According to r2SCAN+rVV10, the tetragonal In2AsSe(001) surface (P4/mmm, No. 123) has a surface energy per unit area of 0.53 J/m².

At the r2SCAN+rVV10 level, tetragonal ordered CdSn0.5Ge0.5As2 (I-4, No. 82) shows a calculated E_g^dir of 0.07 eV and a calculated fundamental gap including spin–orbit effects of 0.00 eV.

According to DD-r2SCANH with spin-orbit coupling, SrCa(O2)2 (C2) has an excess of the smallest direct bandgap over the fundamental bandgap at the DD-r2SCANH level of 0.54 eV.

At the HSE06 level, Rh2O3(II)-type Ga2O3 shows an E_f of -1.87 eV/atom. Experiment gives Ga2O3 (monoclinic beta, C2/m) a formation enthalpy of -1090 kJ/mol.

At the r2SCAN+rVV10 level, AuSc3O6 (P-1) shows an E_f of -2.97 eV/atom.

At the r2SCAN+rVV10 level, the orthorhombic ThWSi2(110) surface (Pnma, No. 62) shows a surface energy per unit area of 1.88 J/m².

According to r²SCAN, the (001) surface of Zr4CuO2 (Cmcm) has a surface energy per unit area of 1.60 J/m².

According to BEEF-vdW, on RPBE's structures, the cubic Co2GaGe(110) surface (Fm-3m, No. 225) has a ΔE_ads of O* (DFT, BEEF-vdW) of 0.19 eV.

At the r²SCAN level, hexagonal ZrMnGe (P-62m, No. 189) shows an average volume per atom of 17.2 Å³/atom.

According to r2SCAN+rVV10, the (100) surface of C15 CaPt2 (Fd-3m) has an E_vac − E_F of 3.56 eV.

At the r2SCAN+rVV10 level, cubic La3AsO (Pm-3m, No. 221) shows a D_calc of 7.10 g cm⁻³, an E_hull (compound itself excluded from the hull) of 253 meV/atom, an energy of cohesion of 5.44 eV/atom and a DOS at the Fermi level of 0.95 per eV per atom.

At the vdW-DF3-opt2 level, the (0001) surface of HfTe2 (P-3m1) shows an E_vac − E_F of 4.98 eV.

According to r²SCAN, monoclinic Lu31ScO32(O2)16 (Cm, No. 8) has a net magnetic moment μ of 0.00 μ_B/atom.

At the r²SCAN level, monoclinic MgAu2F8 (P2_1/c, No. 14) shows a D_calc of 6.17 g cm⁻³, an E_hull (compound itself excluded from the hull) of -34 meV/atom and an energy of cohesion of 3.33 eV/atom.

According to r²SCAN, Se at an interstitial site in orthorhombic MgZr2N3 (Pnma, No. 62) (remark: with one N atom pushed out of its site) has a volume change on inserting one Se atom of 24.5 Å^3.

At the r2SCAN+rVV10 level, Sr3BiP (P21/c) shows a bulk modulus of 33 GPa.

At the r²SCAN level, orthorhombic Ca2AlGe2 (Immm, No. 71) shows a D_calc of 3.67 g cm⁻³, an energy of cohesion of 3.66 eV/atom and a DOS at the Fermi level of 0.405 per eV per atom.

According to G₀W₀@r2SCAN, CdI2-type SnSe2 has a calculated G₀W₀ quasiparticle band gap of 1.09 eV. In experiments on SnSe2 (P-3m1), the band gap is 1.03 eV.

At the r2SCAN+rVV10 level, the trigonal Ag2MgTe2(01-13) surface (P-3m1, No. 164) shows a surface energy per unit area of 0.56 J/m².

According to r2SCAN+rVV10, monoclinic La4Y11S22 (C2/m, No. 12) has a bulk modulus of 77 GPa.

At the r²SCAN level, tetragonal Dy2RhAl4Si2 (I4/mmm, No. 139) shows an average volume per atom of 18.5 Å³/atom.

At the r2SCAN+rVV10 level, orthorhombic VSbO4 (Pbcn, No. 60) shows a D_calc of 5.00 g cm⁻³, an E_hull (compound itself excluded from the hull) of 90 meV/atom and an energy of cohesion of 5.24 eV/atom. Experimentally, VSbO4 (P42/mnm) has a density of 5980 kg/m³, or 5.98 g/cm³.

At the r2SCAN+rVV10 level, KAg (R-3m) shows an average volume per atom of 40.7 Å³/atom.

According to r²SCAN, tetragonal CuHg2GaSe4 (I-42m, No. 121) has a shear modulus of elasticity of 20 GPa and a Young modulus of 54 GPa.